Computed values

Q: What does GGA-PBEsol give for N6Sc5Y (space group P-3m1, #164) (-1.2% isotropic strain within the (0001) plane)?
A: The density of states within about 0.4 eV of the Fermi level is 0.044 states/eV per atom, the energy relative to the unstrained cell is 5.197 meV/atom and the mean in-plane stress, positive in tension is -5.810 GPa.

Task: estimate the GGA-PBE result for Au6BiIn4Sn (space group C2/m, #12).
Answer: formation energy -0.08 eV per atom

Task: estimate the GGA-PBE result for AlGaO3 (space group Cm, #8) (uniaxially strained by +1.5% along [100]).
Answer: volume 10.4 Å³ per atom

Q: What does BLYP give for niobium nitride (space group P6_3mc, #186)?
A: The density of states within about 0.2 eV of the Fermi level is 0.308 states/eV per atom and the mean Fermi velocity is 3.226 10⁵ m/s.

Task: estimate the r²SCAN result for Ba3Zr2TiO9 (space group P4/mmm) (+0.5% uniaxial strain along [110]).
Answer: volume 14.3 Å³ per atom

Q: What does GGA-PBEsol give for ordered In1.5Ga0.5O3 (space group R32, #155) (+2.25% isotropic strain within the (10-10) plane)?
A: The strain normal to the (10-10) plane is -1.962 %.

Task: estimate the GGA-PBEsol result for Ba2NbO6Sc (space group Pmm2, #25) (+1.2% isotropic strain within the (010) plane) (remark: doubtful).
Answer: hole mass (harmonic mean over directions) 1.612 m_e

Task: estimate the HSE result for a two-dimensional structure of Sc2SeTe2.
Answer: calculated band gap 0.75 eV

Task: estimate the GGA-PBEsol result for Al2Co2CuIr (space group P-4m2, #115) (remark: not the ground state).
Answer: density 7.947 g/cm³, mean distance to the nearest neighbour 2.413 Å, lattice constant a 4.146 Å, lattice constant c 5.197 Å and mean distance from the Co site to its 10 nearest neighbours 2.672 Å

Q: What does GGA-PBEsol give for ordered ZnS0.5Se0.5 (space group P-4m2, #115)?
A: The bulk modulus is 79 GPa.

Q: What does GGA-PBEsol give for CaCuOSe (space group Cmcm)?
A: The density of states within about 0.2 eV of the Fermi level is 0.406 states/eV per atom.

Q: What does GGA-PBEsol give for GaP4Sb3 (space group Cm, #8)?
A: The volume is 21.3 Å³ per atom.

Task: estimate the PET-MAD-S 1.6 (machine-learned potential) result for InAlNSb (space group Cm) (remark: doubtful: it relaxed to a cell whose proportions differ from the given one's by over 8%).
Answer: lowest optical phonon at the zone centre (negative if imaginary) -157.9 cm⁻¹

Q: What does LAK give for Al2Cu3S6 (space group R3, #146)?
A: The density of states within about 0.4 eV of the Fermi level is 0.538 states/eV per atom.

Task: estimate the GGA-PBEsol result for InGaP2 (space group P3m1) (+4.5% shear strain between [11-20] and [1-100]).
Answer: lowest optical phonon at the zone centre (negative if imaginary) 59.44 cm⁻¹

Q: What does r²SCAN+rVV10 give for CrMoS4 (space group P-6m2, #187)?
A: The bulk modulus is 56 GPa.

Task: estimate the GGA-PBE result for ordered Ba0.5Sr0.5TiO3 (space group P4mm, #99) (uniaxial ε_[100] = +2.4%, ε⊥ = 0) (remark: without LO-TO splitting).
Answer: highest zone-center phonon frequency 772 cm⁻¹

Q: What does WC give for ruthenium monosilicide (space group F-43m, #216)?
A: The volume is 18.3 Å³ per atom.

Q: What does r²SCAN give for CCrNNb (space group R3m, #160)?
A: The calculated band gap is 0.00 eV.

Q: What does r²SCAN give for LiRuSn4 (space group I4/mcm, #140)?
A: The density of states within about 0.4 eV of the Fermi level is 0.316 states/eV per atom.

Q: What does GGA-PBE give for Br3Li6N (space group I4/m, #87) (uniaxial ε_[100] = -4.5%, ε⊥ = 0)?
A: The energy relative to the unstrained cell is 5.177 meV/atom and the uniaxial stress, positive in tension is -1.960 GPa.

Q: What does PET-OMat-S (machine-learned potential) give for Ag3Zn3Ga2 (space group Pmm2)?
A: The bulk modulus is 71 GPa.

Task: estimate the GGA-PBEsol result for Ge3Si3N8 (space group P-6) (+3% uniaxial strain along [1-100], other dimensions held).
Answer: uniaxial stress, positive in tension 10.05 GPa

Task: estimate the PBE+D3(BJ) result for NbSbI (space group P3m1) (on the lattice of NbAsI).
Answer: density of states within about 0.2 eV of the Fermi level 0.761 states/eV per atom and mean Fermi velocity 3.958 10⁵ m/s

Task: estimate the PBE+D3(BJ) result for WMoSe4 (space group P-6m2) (+4.5% biaxial strain in the (0001) plane).
Answer: energy relative to the unstrained cell 51.32 meV/atom and mean in-plane stress, positive in tension 8.691 GPa

Task: estimate the GGA-PBE result for AlGa2N3 (space group P3m1, #156).
Answer: calculated smallest direct gap 2.526 eV
In the lab, AlGa2N3 (alloy, P63mc) shows a band gap of 4.09 eV (film, photoluminescence peak).

Q: What does GFN1-xTB (tight binding) give for ordered AlP0.5As0.5 (space group Cm, #8) (+0.8% isotropic strain within the (001) plane)?
A: The volume is 21.7 Å³ per atom.

Task: estimate the rev-vdW-DF2 result for C3Ge3Si4Sn2 (space group P3m1, #156) (uniaxially strained by +1.6% along [1-100]).
Answer: volume 17.7 Å³ per atom

Task: estimate the GGA-PBEsol result for ordered Mg0.5Zn0.5Se (space group R3m, #160).
Answer: volume 24.2 Å³ per atom

Task: estimate the PBE+rVV10L result for AsCo2KSb (space group I4mm, #107) (uniaxially strained by -0.75% along [001]).
Answer: density of states within about 0.2 eV of the Fermi level 0.446 states/eV per atom

Task: estimate the Stillinger-Weber (force field) result for wurtzite cadmium selenide (relaxed from Cmc2_1).
Answer: energy relative to the wurtzite structure 0.00 meV/atom

Q: What does GGA-PBEsol give for Ge2HfNiSi2 (space group C2, #5) (at p = 5 GPa)?
A: The volume is 14.6 Å³ per atom.